Simulation summary

Task: estimate the SevenNet-0 (machine-learned potential) result for PbMgSe2 (R-3m, #166).
Answer: average volume per atom 25 A^3/atom

Task: estimate the MACE-MPA-0 (machine-learned potential) result for Li2SbBiO6 (R3) (remark: without LO-TO splitting).
Answer: maximum zone-center phonon frequency (no LO-TO splitting) 579 cm^-1

Task: estimate the PBEsol result for CaZnAsI (Pmm2, #25) (keeping the SrZnAsI lattice).
Answer: average nearest-neighbor distance ⟨dNN⟩ 2.680 Å and ⟨d⟩ from the Ca site to its 4 NNs 2.989 Å

Task: estimate the LDA result for HfTi3Ge2Si6 (P2, #3) (under 12 GPa).
Answer: density of states N(E) averaged over approximately EF ± 0.4 eV 0.340 states/eV per atom

Q: What does PBE give for HgZnO2 (Cmmm, #65)?
A: The average volume per atom is 16 A^3/atom.

Task: estimate the PBEsol result for cubic perovskite lanthanum titanium trioxide ((001) biaxial strain, ε = -2.4%) (remark: doubtful).
Answer: elastic strain energy 16.76 meV/atom

Task: estimate the LDA result for K3NaLi4S4 (P-43m).
Answer: me* 0.35 m0

Q: What does MACE-MPA-0 (machine-learned potential) give for InGaPSb (R3m, #160) ((0001) biaxial strain, ε = -1.5%)?
A: The min. optical phonon freq. at Γ (imag. as negative) is 47.08 cm^-1.

In the lab, unstrained CuGaCr4S8 (F-43m) shows an ordered moment of 2.47 μB (for Cr, 2 K, powder neutron diffraction).
Task: estimate the PBE result for CuGaCr4S8 (F-43m, #216) (under uniaxial strain of +2% in the [111] direction).
Answer: max. atomic spin moment ms 2.685 μB and elastic strain energy 2.570 meV/atom

Q: What does HSE06@PBE give for HfZrSnS6 (P3m1, #156) ((0001) biaxial strain, ε = +2%)?
A: The computed minimum vertical band gap is 2.548 eV.

Experimentally, ZrO2 (tetragonal, P42/nmc) has a smallest direct gap of 5.87 eV (film, nanostructure, 5 nm layers in Al2O3 nanolaminate, Al2O3 absorption subtracted, optical transmission and reflection).
Task: estimate the r2SCAN result for tetragonal zirconium(IV) oxide (under uniaxial strain of +1% in the [110] direction).
Answer: computed minimum vertical band gap 4.597 eV

Q: What does HSE06@PBE give for Hf3ZrS8 (C2/m, #12) ((100) biaxial strain, ε = +3%)?
A: The computed electronic band gap is 1.8 eV.

Q: What does PBE give for ZrTaCN (R3m) (+4.5% biaxial strain in the (0001) plane)?
A: The average volume per atom is 12 A^3/atom.

Measurements on unstrained LaAlO3 (pseudocubic perovskite, R-3c) find a density of 6.51 g/cm³ (single crystal, 298 K).
Task: estimate the PBEsol result for cubic LaAlO3 (Pm-3m) (-1.5% uniaxial strain along [110]).
Answer: mass per unit volume 6.678 g/cm^3, average nearest-neighbor distance ⟨dNN⟩ 2.028 Å, shortest bond length from La to its first coordination sphere 2.627 Å, longest center-to-vertex distance in the La coordination polyhedron 2.671 Å and average transverse strain 0.338 %

Q: What does PBEsol give for PdP2 (C2/c) (+0.5% biaxial strain in the (001) plane) (remark: doubtful)?
A: The computed minimum vertical band gap is 0.684 eV.

Q: What does PBE give for MgCuW2O8 (P2, #3)?
A: The net magnetic moment μ is 0.1 Bohr magnetons per atom.

Q: What does SevenNet-0 (machine-learned potential) give for LiRuIn2 (Fm-3m) (+4.5% biaxial strain in the (110) plane) (remark: without LO-TO splitting)?
A: The maximum zone-center phonon frequency (no LO-TO splitting) is 273 cm^-1.

Q: What does PBE+D3(BJ) give for Ta2Mo2S5Se3 (Pm, #6) ((001) biaxial strain, ε = +0.5%)?
A: The average volume per atom is 19 A^3/atom.

Task: estimate the PBE result for AgCu2Sb (P3m1, #156) (under uniaxial strain of +1.5% in the [11-20] direction).
Answer: density of states N(E) averaged over approximately EF ± 0.4 eV 0.365 states/eV per atom, elastic strain energy 0.397 meV/atom and uniaxial stress σ (positive in tension) 0.395 GPa

Q: What does PBE give for SnGeSeS3 (P1) (-1.5% uniaxial strain along [001], other dimensions held) (remark: doubtful)?
A: The hole conductivity effective mass (directional harmonic mean) is 0.790 m0.

Q: What does HSE06 give for GeAs2CSe5 (P3m1, #156) (remark: doubtful: the step to a band edge, which was taken from another method's bands, may not hold here)?
A: The computed electronic band gap is 0.2 eV.

Q: What does PBE+D3(BJ) give for Bi3SbTe6 (R3m, #160)?
A: The average volume per atom is 33 A^3/atom.

Q: What does LDA give for SiWO5 (Amm2)?
A: The density of states N(E) averaged over approximately EF ± 0.2 eV is 0.148 states/eV per atom.

Q: What does PBEsol give for BST 50/50 (BaSrTi2O6) (Pm, #6) ((100) biaxial strain, ε = +0.8%)?
A: The longest center-to-vertex distance in the Sr coordination polyhedron is 2.827 Å and the lattice strain Δd/d0 of the (100) planes is -0.841 %.

Task: estimate the r2SCAN result for Bi2RuFeO6 (P4/mmm, #123) (under 8 GPa).
Answer: density of states N(E) averaged over approximately EF ± 0.2 eV 0.297 states/eV per atom, spin polarization near the Fermi level -59.05 % and max. atomic spin moment ms 3.613 μB

Task: estimate the PBEsol result for Pb2TiSnO6 (P4mm, #99) ((110) biaxial strain, ε = +2.4%).
Answer: a-axis length 4.008 Å, c lattice constant 8.370 Å, mass per unit volume 8.366 g/cm^3, average nearest-neighbor distance ⟨dNN⟩ 2.080 Å, shortest bond length from Pb to its first coordination sphere 2.531 Å and longest center-to-vertex distance in the Pb coordination polyhedron 3.118 Å

Task: estimate the r2SCAN result for Sc5Al3N8 (R-3m, #166) (under uniaxial strain of -1.5% in the [1-100] direction).
Answer: average transverse strain 0.331 %

Task: estimate the PBE result for SnSi2 (Imm2).
Answer: computed electronic band gap 0.3 eV

Task: estimate the PET-OMAD-S (machine-learned potential) result for GaAl3N2As2 (R3m, #160).
Answer: formation energy from the elements -0.5 eV/atom

Q: What does PBEsol give for CaZn3O4 (Amm2, #38)?
A: The computed electronic band gap is 1.2 eV.

Task: estimate the SevenNet-0 (machine-learned potential) result for SnHfO4 (Pnc2, #30).
Answer: formation energy from the elements -2.6 eV/atom

Measurements on IrSb3 (Im-3) find a volume of 24.76 Å³/atom (diffraction).
Q: What does PET-MAD-S 1.6 (machine-learned potential) give for skutterudite iridium triantimonide?
A: The average volume per atom is 25 A^3/atom.